Simulation summary

Q: What does SCAN give for NaCaB5O6(OH)6·5H2O [P-1]?
A: The unit-cell parameter a is 6.580 Å, the cell parameter along the b axis is 8.693 Å, the c-axis length is 12.695 Å, the unit-cell parameter α is 105.31 degrees, the lattice parameter β is 90.34 degrees and the unit cell angle ∠(a, b) is 108.74 degrees.

Task: estimate the PBEsol result for tephroite (Mn<sub>2</sub>SiO<sub>4</sub>).
Answer: unit-cell parameter a 10.439 Å, cell parameter along the b axis 6.209 Å and c-axis length 4.876 Å
Experimentally, Mn2SiO4 (Pnma) has a = 10.599, b = 6.253, c = 4.901 Å (neutron powder diffraction, on the paper's own axes).

Q: What does optB88-vdW give for Na<sub>2</sub>SO<sub>3</sub> [P-3]?
A: The unit-cell parameter a is 5.474 Å and the c-axis length is 6.067 Å.
Experimentally, Na2SO3 (P-3) has a = 5.459, c = 6.179 Å (single crystal, X-ray diffraction).

Q: What does SCAN give for cubic CsSnCl<sub>3</sub>?
A: The unit-cell parameter a is 5.550 Å.
Experiment gives it a = 5.589 Å (powder XRD).

Task: estimate the OFR2 result for Ta<sub>5</sub>Ge<sub>3</sub> [I4/mcm].
Answer: unit-cell parameter a 6.602 Å and c-axis length 11.963 Å
Measurements on it find a = 6.599, c = 12.01 Å (α).

Task: estimate the vdW-DF-cx result for GaMo4S8 [F-43m].
Answer: unit-cell parameter a 9.696 Å
Measurements on it find a = 9.74 Å (diffraction).

Task: estimate the PBEsol result for B2 YMg.
Answer: unit-cell parameter a 3.759 Å
In experiments on YMg (Pm-3m), a = 3.796 Å (experiment quoted from Pearson's Handbook).

Task: estimate the rev-vdW-DF2 result for Pb<sub>7</sub>Bi<sub>4</sub>Se<sub>13</sub> [C2/m].
Answer: unit-cell parameter a 14.174 Å, cell parameter along the b axis 4.250 Å, c-axis length 23.701 Å and lattice parameter β 96.79 degrees
Experiment gives Pb7Bi4Se13 (C2/m) a = 13.991, b = 4.262, c = 23.432 Å (300 K, on the paper's own axes).

Q: What does optB86b-vdW give for CuAl2-type FeGe<sub>2</sub>?
A: The unit-cell parameter a is 5.868 Å and the c-axis length is 4.914 Å.
Measurements on it find a = 5.899 Å (CuAl2 type).

Q: What does PBE0 give for Re<sub>2</sub>Al [I4/mmm]?
A: The unit-cell parameter a is 2.988 Å and the c-axis length is 9.478 Å.
Experimentally, it has a = 2.98, c = 9.58 Å (powder).

Task: estimate the PBEsol result for γ-Si3N4 [Fd-3m].
Answer: unit-cell parameter a 7.744 Å
As measured, it has a = 7.738 Å (spinel-type high-pressure modification).

Q: What does rVV10 give for KFeO<sub>2</sub> [Pbca]?
A: The unit-cell parameter a is 5.568 Å, the cell parameter along the b axis is 11.191 Å and the c-axis length is 15.934 Å.
In the lab, it shows a = 5.577, b = 11.227, c = 15.89 Å (diffraction, on the paper's own axes).

Task: estimate the PBEsol result for full-Heusler Ru<sub>2</sub>TiGe.
Answer: unit-cell parameter a 6.012 Å
When it is measured, a = 6.034 Å (polycrystal, 300 K, powder X-ray diffraction).

Task: estimate the revPBE result for CeMoO<sub>4</sub>Cl [Pc].
Answer: unit-cell parameter a 9.840 Å, cell parameter along the b axis 6.020 Å, c-axis length 7.931 Å and lattice parameter β 90.06 degrees

Q: What does vdW-DF3-opt2 give for GdC<sub>2</sub> [I4/mmm]?
A: The unit-cell parameter a is 3.701 Å and the c-axis length is 6.249 Å.
In the lab, GdC2 (I4/mmm) shows a = 3.718, c = 6.275 Å (diffraction).

Q: What does LDA give for ZrSe<sub>3</sub> [P2<sub>1</sub>/m]?
A: The unit-cell parameter a is 5.274 Å, the cell parameter along the b axis is 3.683 Å, the c-axis length is 9.257 Å and the lattice parameter β is 96.96 degrees.
In experiments on it, a = 5.415, b = 3.753 Å (monoclinic quasi-1D ZrSe3, 300 K, powder XRD, on the paper's own axes).

Q: What does vdW-DF2 give for SiB<sub>6</sub> [Pm-3m]?
A: The unit-cell parameter a is 4.175 Å.
In experiments on it, a = 4.13 Å (diffraction).

Q: What does r2SCANh give for alpha-Pt<sub>2</sub>Si?
A: The unit-cell parameter a is 3.944 Å and the c-axis length is 5.895 Å.
In the lab, it shows a = 3.948, c = 5.963 Å (diffraction).

Q: What does MS2 give for Cs3Sb2I9 [P-3m1]?
A: The unit-cell parameter a is 8.523 Å and the c-axis length is 10.502 Å.
In experiments on it, a = 8.42, c = 10.386 Å.

Task: estimate the r2SCAN+D4 result for RbBa<sub>2</sub>P<sub>5</sub>O<sub>15</sub> [Pc].
Answer: unit-cell parameter a 8.672 Å, cell parameter along the b axis 7.296 Å, c-axis length 13.853 Å and lattice parameter β 128.43 degrees

Task: estimate the r2SCAN result for β-Ti<sub>3</sub>Au [Pm-3n].
Answer: unit-cell parameter a 5.094 Å
As measured, it has a = 5.096 Å (A15, X-ray diffraction).

Q: What does r2SCAN+D4 give for Pb<sub>2</sub>Nb<sub>2</sub>O<sub>3</sub>(SeO<sub>3</sub>)<sub>4</sub> [C2/c]?
A: The unit-cell parameter a is 26.600 Å, the cell parameter along the b axis is 7.017 Å, the c-axis length is 7.670 Å and the lattice parameter β is 94.32 degrees.

Q: What does HSEsol give for CsLaP<sub>4</sub>O<sub>12</sub> [P2<sub>1</sub>]?
A: The unit-cell parameter a is 7.217 Å, the cell parameter along the b axis is 9.276 Å, the c-axis length is 8.835 Å and the lattice parameter β is 99.17 degrees.

Task: estimate the SCAN result for Cs<sub>2</sub>CdGe<sub>3</sub>Se<sub>8</sub> [P2<sub>1</sub>2<sub>1</sub>2<sub>1</sub>].
Answer: unit-cell parameter a 7.774 Å, cell parameter along the b axis 12.996 Å and c-axis length 18.002 Å
As measured, it has a = 7.705, b = 12.682, c = 17.821 Å (293 K, diffraction, on the paper's own axes).